formula, space group, system, expt., theory, remark, highest optical phonon frequency at Γ [cm-1]
W6Mo, Fmmm, -, -, GFN1-xTB (tight binding), without LO-TO splitting, 219
WTe2, -, "sheet, +0.8% uniaxial strain in its plane, at right angles to a shortest lattice vector", -, CHGNet 0.3.0 (machine-learned potential), without LO-TO splitting, 183
CuBr, Pa-3, -, "CuBr (F-43m): highest zone-centre phonon = 135 cm⁻¹ (77 K, inelastic neutron scattering)", PET-OMAD-S (machine-learned potential), without LO-TO splitting, 193
MnCoPt3Ni3, P-4m2, -, -, SevenNet-l3i5 (machine-learned potential), without LO-TO splitting, 254
InAl4PN6, P3m1, -, -, PET-OMat-S (machine-learned potential), without LO-TO splitting, 783
Mg2PdZn, P4/mmm, "ε_[110] = -2%, uniaxial", -, DFT (PBEsol), without LO-TO splitting, 292
Ru, -, -, -, PET-OMat-S (machine-learned potential), without LO-TO splitting, 246
high-temperature LaBO3, -, -, -, DFT (PBE), without LO-TO splitting, 1234
InWO3, Pm-3m, "ε_[001] = +1.5%, uniaxial", -, DFT (PBEsol), without LO-TO splitting, 494
BiSbSe3, -, sheet, -, DFT (PBE), without LO-TO splitting, 195
ZnGeN2, Ima2, -, "ZnGeN2 (Pna21): highest zone-centre phonon = 785.9 cm⁻¹ (single crystal, polarized micro-Raman)", PET-OMat-S (machine-learned potential), without LO-TO splitting, 825
AuCu3-type LaSn3, -, -, -, DFT (PBE), without LO-TO splitting, 137
HfNiSi2, Pmma, -, -, PET-OMat-S (machine-learned potential), without LO-TO splitting, 405
wurtzite CdSe, P63mc, +0.5% uniaxial strain along [0001], -, PET-OMat-S+D3(BJ) (machine-learned potential), without LO-TO splitting, 185
B2 PdAl, -, -, -, DFT (PBEsol), without LO-TO splitting, 239
LuYAl2O6, P4/mmm, -, -, DFT (PBEsol), without LO-TO splitting, 839
cubic perovskite PbSnO3, Pm-3m, 6 GPa, -, DFT (PBEsol), without LO-TO splitting, 728
Cd5HgS3Se3, Cm, -, -, Stillinger-Weber (force field), without LO-TO splitting, 362
GaInPSb, R3m, -, -, MACE-MPA-0 (machine-learned potential), without LO-TO splitting, 318
Co6ZrSiGe5, P6mm, -, -, PET-OMat-S (machine-learned potential), without LO-TO splitting, 404
NbP, I4_1md, biaxially strained by -2% in the (110) plane, "unstrained NbP (non-centrosymmetric body-centred tetragonal (NbAs type), I41md): highest zone-centre phonon = 389.2 cm⁻¹ (single crystal, 300 K, polarized micro-Raman)", PET-OMat-S (machine-learned potential), without LO-TO splitting, 406
Ta2TiMoS8, Pmm2, -, -, optB88-vdW, without LO-TO splitting, 396
SrBaF4, P4/mmm, -, -, PET-MAD-S 1.6 (machine-learned potential), without LO-TO splitting, 339
Ge8SSe3Te4, C2/m, -, -, PET-MAD-S 1.6 (machine-learned potential), without LO-TO splitting, 176
Hg4Se3S, P-43m, -, -, DFT (PBEsol), without LO-TO splitting, 237
SrPbTi2O6, I4mm, -, -, DFT (PBE), without LO-TO splitting, 792
NbRe2, P-3m1, -, -, MACE-MPA-0 (machine-learned potential), without LO-TO splitting, 147
Pb2CaMoO6, Fm-3m, lattice fixed to that of Ba2CaMoO6, -, SevenNet-0 (machine-learned potential), without LO-TO splitting, 761
Au2SiS3, Cc, -, -, PET-OMat-S (machine-learned potential), without LO-TO splitting, 518
trigonal Cs3Sb2Br9, P-3m1, -, "highest zone-centre phonon = 210.9 cm⁻¹ (trigonal layered halide perovskite, powder, Raman scattering)", DFT (PBE), without LO-TO splitting, 198
CuAlSSe, R3m, "-2.25% biaxial strain parallel to (11-20), zero out-of-plane strain", -, DFT (PBE), without LO-TO splitting, 519
WMo7N8, Cm, -, -, MACE-MPA-0 (machine-learned potential), doubtful; without LO-TO splitting, 660